HfZr2N3 (P-6m2, #187) was studied in PET-OMAD-S (machine-learned potential), where its G_H equals 147.6 GPa, its isotropic Young's modulus in the Voigt–Reuss–Hill (VRH) scheme equals 365.3 GPa, its C11 equals 437.2 GPa, its C12 equals 147.3 GPa, its C13 equals 116.1 GPa and its C33 equals 454.7 GPa. Within DFT (LDA), AlInN2 (R-3m) (+1.5% uniaxial strain along [0001]) is found to have a calculated energy band gap of 1.88 eV. As measured, Al0.5In0.5N (alloy, wurtzite, P63mc) has an optical gap of 2.56 eV (film, sputtered on sapphire, degenerate n-type 10^20-10^21 cm-3, Burstein-Moss shifted). ordered GaSe0.5S0.5 (P63mc, #186) (under uniaxial strain of +2% in the [1-100] direction, other dimensions fixed) was studied in SevenNet-l3i5+D3(BJ) (machine-learned potential), where its elastic strain energy equals 2.525 meV/atom and its uniaxial stress (+ tensile, − compressive) equals 1.720 GPa. CuVSSe (Pmm2, #25) ((001) biaxial strain, ε = -0.5%) was studied in DFT (LDA), where its atomic volume equals 18.9 Å^3/atom. cubic strontium difluoride (Fm-3m, #225) was studied in DFT (PBEsol) (remark: without LO-TO splitting), where its maximum zone-center phonon frequency (no LO-TO splitting) equals 284 cm^-1. Experiment gives it a highest zone-centre phonon of 383 cm⁻¹ (fluorite, 300 K). Within DFT (PBE), ordered MgS0.25Te0.75 (P-4m2, #115) is found to have an atomic volume of 31.2 Å^3/atom. VFe2Co (P4/mmm) (+0.75% uniaxial strain along [100]) was studied in DFT (PBEsol) (remark: doubtful), where its density of states N(E) averaged over approximately E_F ± 0.2 eV equals 1.013 states/eV per atom, its Fermi-surface average of v_F equals 2.180 10⁵ m/s, its near-E_F spin polarization equals -63.79 %, its maximum site-projected spin moment equals 1.800 Bohr magnetons, its elastic strain energy equals 0.390 meV/atom and its uniaxial stress (+ tensile, − compressive) equals 1.228 GPa. An ultrathin sheet of TiOCl (titanium(III) oxide chloride) (strained +1.2% along both in-plane axes) was studied in DFT (PBEsol), where its density of states N(E) averaged over approximately E_F ± 0.2 eV equals 0.507 states/eV per atom, its elastic strain energy equals 1.657 meV/atom and its mean normal membrane stress (tension positive) equals 1.482 N/m. Within hybrid DFT (HSE06), Li4Nb3Mn3Te2O16 (Cm) (+2.4% uniaxial strain along [010]) (remark: not the ground state) is found to have a calculated energy band gap of 1.64 eV. Au (gold) (Fm-3m, #225) was studied in DFT (r2SCAN), where its C44 equals 26.22 GPa, its Poisson's ratio (Voigt–Reuss–Hill average) equals 0.443, its isotropic aggregate V_P equals 3.115 km/s, its shear sound speed (polycrystalline) equals 0.996 km/s and its Debye temperature derived from elastic moduli equals 129.9 K. Experiment gives it a C44 of 42 GPa (fcc), a Poisson's ratio of 0.42 (fcc), a longitudinal speed of sound of 3280 m/s, a transverse speed of sound of 1200 m/s (293 K, hard drawn) and a Debye temperature of 165 K (low-temperature value). SnSi4C3Ge2 (R3m, #160) (under an applied pressure of 8 GPa) was studied in DFT (LDA), where its cell parameter a equals 3.374 angstrom, its lattice constant c equals 43.09 angstrom, its density equals 4.835 g/cm^3, its average nearest-neighbour interatomic distance equals 1.988 angstrom, its shortest bond length from Si to its first coordination sphere equals 1.836 angstrom and its longest Si–neighbour distance in the first coordination sphere equals 2.273 angstrom. Zn3SSeTe (P3m1, #156) was studied in PET-OMat-S+D3(BJ) (machine-learned potential), where its atomic volume equals 23.4 Å^3/atom. Within DFT (r2SCAN), Pt5InAs (P4/mmm, #123) is found to have an E_f of -0.41 eV atom⁻¹. SnSi3O8 (C2) was studied in DFT (PBEsol), where its E_f equals -2.49 eV atom⁻¹. Within GW (G₀W₀@LDA), K2PdC2 (P-3m1, #164) is found to have a calculated minimum vertical band gap of 2.004 eV. Experiment gives it a smallest direct gap of 2.55 eV (powder, diffuse reflectance). Within PBE+D3(BJ), SnSSe (C2/m, #12) (+0.5% axial strain in the [010] direction) is found to have a cell parameter a of 13.46 angstrom, a cell length b of 3.776 angstrom, a lattice constant c of 6.483 angstrom, a density of 5.242 g/cm^3, an average nearest-neighbour interatomic distance of 2.635 angstrom and a shortest bond length from S to its first coordination sphere of 2.594 angstrom.